DFT results

With LDA, we obtain for NbTe2 in R3m (at 8 GPa) a volume per atom of 22.1 A^3/atom. In experiments on NbTe2 (C2/m) at ambient pressure, the volume is 26.20 Å³/atom (diffraction).

With PBEsol, we obtain for Cd4SSe2Te in P3m1 a c<sub>44</sub> of 12.02 GPa, a Hill-averaged Poisson ratio of 0.371, an aggregate compressional wave velocity V<sub>P</sub> of 3.543 km s⁻¹, a S-wave velocity of the polycrystalline material of 1.605 km s⁻¹ and a Debye temperature from elastic constants of 174.8 K.